Computed values

Formula  Symmetry  Theory  Average volume per atom [Å^3/atom]  expt.
tetragonal lead(II) oxide  P4/nmm, no. 129  DFT (r2SCAN)  21.3  volume = 19.64 Å³/atom (diffraction)